Calculated properties

Crystal	Symmetry	Case	measured	Theory	Remark	Result
manganese phosphorus trisulfide	C2/m, monoclinic	-	a = 6.077, b = 10.524, c = 6.796 Å (on the paper's own axes)	vdW-DF2	-	unit cell dimension a 6.226 angstrom; b lattice parameter 10.786 angstrom; c 7.009 angstrom; crystallographic angle β 107.13 °
C15 ZrMo2	-	-	bulk modulus = 200.4 GPa (C15 Laves, polycrystal, sample with 5% Mo, corrected for porosity, ultrasonic pulse-echo)	r2SCAN+D3	-	bulk modulus K 201 GPa
Ir2S3	Pbcn	-	-	r2SCAN0	-	theoretical direct band gap 2.67 eV
cesium silver antimony chloride double perovskite	-	-	-	HSE06, corrected for spin-orbit coupling	-	ΔH_f -1.4 eV per atom
rock salt lead(II) telluride	Fm-3m, cubic	-	formation enthalpy = -68.6 kJ/mol (altaite, 298.15 K)	optB88-vdW	-	ΔH_f -0.4 eV per atom
L21 Ni2MnIn	-	-	volume = 13.96 Å³/atom (diffraction)	r2SCAN+rVV10	-	volume 14 Å3/atom
Nowotny–Juza LiCdP	-	at the r²SCAN equilibrium geometry	band gap = 1.3 eV (half-Heusler)	G0W0 from PBE	-	theoretical direct band gap 1.21 eV
A15 Ti3Ir	Pm-3n	-	-	PBE+D3	-	spin magnetic moment of Ti 0.00 Bohr magnetons
monoclinic MoO2	P21/c	-	a = 4.86, c = 2.79 Å (distorted rutile, rutile-type tetragonal cell of distorted structure, on the paper's own axes)	SCAN	-	unit cell dimension a 5.530 angstrom; b lattice parameter 4.868 angstrom; c 5.632 angstrom; crystallographic angle β 120.15 °
orthorhombic antimony(III) sulfide	-	-	-	RPBE	it relaxed far from the starting structure; the highest of several in any direction	ω_LO(q → 0) 344 cm⁻¹
RbY(TeO3)2	Pnma	-	a = 13.728, b = 6.041, c = 8.632 Å (298 K, diffraction, on the paper's own axes)	GGA-PBEsol	-	unit cell dimension a 13.558 angstrom; b lattice parameter 6.058 angstrom; c 8.655 angstrom
LiNbO3-type lithium tantalate	-	-	band gap = 4.7 eV	HSE06 hybrid DFT	-	theoretical band gap 5.4 eV
wolframite-type indium niobate	-	-	-	HSE06+D3	-	isotropic shear modulus 72.4 GPa; Young's modulus of a randomly oriented polycrystal 193 GPa; orientation-averaged Poisson's ratio 0.332; elastic stiffness coefficient c11 286 GPa; elastic stiffness coefficient c12 161 GPa; elastic stiffness coefficient c13 164 GPa
orthorhombic osmium diboride	Pmmn, orthorhombic	-	-	LAK	-	ΔH_f -0.2 eV per atom
chalcocyanite (copper sulphate)	-	-	-	HSE06 hybrid DFT	-	theoretical band gap 3.8 eV
YAG (Y3Al5O12)	Ia-3d	-	a = 12.01 Å (garnet, 298 K)	r2SCAN+D4	-	unit cell dimension a 11.983 angstrom
TlAgTe2	I-4m2, tetragonal	-	formation enthalpy = -71.51 kJ/mol (298 K, EMF)	optB88-vdW	-	ΔH_f 0.0 eV per atom
caesium arsenide	P63cm, hexagonal	using the r2SCAN-rVV10 relaxed structure	-	an optimally tuned hybrid with spin-orbit coupling	-	theoretical band gap 0.9 eV
Gd5Si3	P63/mcm	-	-	GGA-PBE	-	spin magnetic moment of Gd 7.15 Bohr magnetons
cubic silicon diphosphide	-	-	volume = 15.36 Å³/atom (diffraction)	r2SCAN-L	-	volume 16 Å3/atom
LaOBr	P4/nmm	-	a = 4.159, c = 7.392 Å (diffraction)	MS2	-	unit cell dimension a 4.118 angstrom; c 7.617 angstrom
bcc vanadium	-	-	a = 3.023 Å (bcc, 298 K, X-ray diffraction)	rVV10	-	unit cell dimension a 3.008 angstrom
KBaB5O9	P21/c	-	-	optB88-vdW	-	theoretical band gap 5.1 eV
orthorhombic bismuth niobate	-	-	-	r2SCAN, corrected for spin-orbit coupling	-	ΔH_f -2.2 eV per atom
Pb2V2O5(SeO3)2	P-1	-	Pb2V2O5(SeO3)2 (triclinic): band gap = 2.39 eV	revTPSS	-	theoretical band gap 2.4 eV
CuAl2-type dimanganese boride	-	-	-	r2SCAN0	-	spin magnetic moment of Mn 3.81 Bohr magnetons; spin magnetic moment of B 0.46 Bohr magnetons
YbAgGe	P-62m, hexagonal	-	ordered moment = 1.62 μB (for Yb, neutron diffraction)	r2SCAN0	-	spin magnetic moment of Yb 1.00 Bohr magnetons
V2CAs	P63/mmc, hexagonal	-	Debye temperature = 444 K (211 MAX phase, calorimetric)	RPBE	-	compressional wave velocity v_p 7.20 km/s; shear sound velocity 4.10 km/s; T_D 587 K
sylvanite (AgAuTe4)	-	-	highest zone-centre phonon = 158 cm⁻¹ (300 K, polarized Raman)	GGA-PBE	without LO-TO splitting	highest Γ-point phonon frequency 163 cm⁻¹
rhombohedral titanium(III) fluoride	R-3c, rhombohedral	-	formation enthalpy = -3.718 eV/atom (298 K)	revPBE+D3	-	ΔH_f -3.1 eV per atom
ceria (cerium(IV) oxide)	Fm-3m, cubic	-	highest zone-centre phonon = 465 cm⁻¹ (fluorite)	PET-OMat, harmonic, on a structure that the potential relaxed and DFT didn't	without LO-TO splitting	highest Γ-point phonon frequency 417 cm⁻¹
chalcopyrite copper gallium disulfide	I-42d, tetragonal	-	-	r2SCAN+D4	the highest of several in any direction	ω_LO(q → 0) 396 cm⁻¹